Calculated properties

hexagonal Pt2Si
functional: r2SCAN+rVV10
average volume per atom: 14.4 Å³ per atom
observed: Pt2Si (I4/mmm): volume = 15.49 Å³/atom (diffraction)

LaRuAs2 (lanthanum ruthenium arsenide) (R-3m)
functional: TM
average volume per atom: 19.7 Å³ per atom

Ba2Ge5Pd2Si (Amm2)
functional: r2SCAN
average volume per atom: 21.4 Å³ per atom

Ir-Cu-Mg compound IrCuMg4 (P4/mmm)
functional: OFR2
average volume per atom: 19.7 Å³ per atom

Cs5CuO2Te (P4/mmm), at 1.5 GPa
functional: PBEsol
average volume per atom: 34.0 Å³ per atom

Lu4S5Te (Pm)
functional: PET-MAD-S 1.6 (machine-learned potential)
average volume per atom: 25.2 Å³ per atom

ScMn2Si2 (scandium manganese silicide) (I4/mmm)
functional: HSE06
remark: doubtful
average volume per atom: 16.7 Å³ per atom

CdSiS3 (R-3)
functional: optPBE-vdW
average volume per atom: 19.7 Å³ per atom

BrPb4SbSe2 (I4/mmm)
functional: PET-OMAD-S (machine-learned potential)
average volume per atom: 30.2 Å³ per atom

1T-NbTe2 (P-3m1)
functional: rVV10
average volume per atom: 28.0 Å³ per atom
observed: NbTe2 (C2/m): volume = 26.20 Å³/atom (diffraction)

AuCu6Si (gold copper silicide) (P-6m2)
functional: r2SCAN
average volume per atom: 12.4 Å³ per atom

AsGa5PSb3 (R3m)
functional: PBEsol
average volume per atom: 25.6 Å³ per atom

rock-salt NZr, -1.6% biaxial strain in the (111) plane
functional: r2SCAN-L
average volume per atom: 11.9 Å³ per atom
observed: unstrained NZr (Fm-3m): volume = 11.99 Å³/atom (diffraction)

Ag4BaGe2Si2Sr (Amm2), +4.5% biaxial strain in the (001) plane
functional: SevenNet-l3i5 (machine-learned potential)
average volume per atom: 23.0 Å³ per atom

AlAsBiP (R3m)
functional: r2SCAN
average volume per atom: 27.5 Å³ per atom

IMgO6Tl (P312)
functional: r2SCAN+rVV10
average volume per atom: 12.0 Å³ per atom